{"compound": "BiMgLi", "space_group": "R-3m", "method": "PBEsol", "electron effective mass [electron masses]": 0.05}
{"compound": "SbInS3", "space_group": "P2_1/m", "method": "HSE03", "calculated smallest direct gap [eV]": 1.795}
{"compound": "CdPtF6", "space_group": "R-3", "method": "LDA", "volume [Å³ per atom]": 13, "expt.": "volume 13.82 Å³/atom (diffraction)"}
{"compound": "cesium aluminum molybdate", "space_group": "P-3m1", "method": "LC-ωPBE", "calculated band gap [eV]": 11.3}
{"compound": "Zn3CdSe4", "space_group": "Pm", "method": "GW (G0W0@HSE06)", "calculated band gap [eV]": 2.5, "expt.": "Zn3CdSe4 (alloy, F-43m): band gap 2.46 eV (film, 15 K, photoluminescence)"}
{"compound": "AgPtMo2", "space_group": "Pmm2", "method": "EAM (force field)", "shear modulus (Hill average) [GPa]": 31.95, "Young's modulus (Hill average) [GPa]": 89.01, "Poisson's ratio (Hill average)": 0.393, "longitudinal speed of sound in a polycrystal [km/s]": 3.836, "transverse speed of sound in a polycrystal [km/s]": 1.611, "elastic Debye temperature [K]": 212.2}
{"compound": "tetragonal yttrium disilicide", "method": "PET-OMat-S (machine-learned potential)", "lowest optical phonon at the zone centre (negative if imaginary) [cm⁻¹]": 96.64}
{"compound": "Ga2CS", "space_group": "I-42d", "system": "under biaxial strain of -2.4% in the (100) plane", "method": "LDA", "volume [Å³ per atom]": 15}
{"compound": "ZnAgAu2", "space_group": "P4/mmm", "system": "at a pressure of 3 GPa", "method": "BLYP", "remark": "doubtful: the pseudopotential, basis or grid may have caused an error; without LO-TO splitting", "highest zone-center phonon [cm⁻¹]": 147}
{"compound": "palladium monogermanide", "space_group": "R-3m", "method": "WC", "density of states within about 0.2 eV of the Fermi level [states/eV per atom]": 0.418, "mean Fermi velocity [10⁵ m/s]": 8.751}
{"compound": "CaBaGe4Se10", "space_group": "P1", "method": "SevenNet-l3i5 (machine-learned potential)", "bulk modulus [GPa]": 23}
{"compound": "SnSiC", "space_group": "Cm", "method": "r2SCAN", "remark": "without LO-TO splitting", "highest zone-center phonon [cm⁻¹]": 954}